r2SCAN gives Th₂PtAu₃ in P-6m2 a density of 15.36 g/cm³, a mean distance to the nearest neighbour of 2.885 Å, a lattice constant a of 4.719 Å, a lattice constant c of 7.006 Å and a mean distance from the Pt site to its 3 nearest neighbours of 2.725 Å.

r2SCAN predicts that NbN in Fm-3m has a volume of 10.7 Å³ per atom. In the lab, it shows a volume of 10.50 Å³/atom (diffraction).

PBE+D3(BJ) predicts that CsLuS₂O₈ in C2/m (remark: without LO-TO splitting) has a highest zone-center phonon frequency of 1244 cm⁻¹.

PBE predicts that WSiC₂ in P6₃mc (-3% uniaxial strain along [0001]) has a density of states within about 0.2 eV of the Fermi level of 0.472 states/eV per atom, an energy relative to the unstrained cell of 13.21 meV/atom and a uniaxial stress, positive in tension of -11.98 GPa.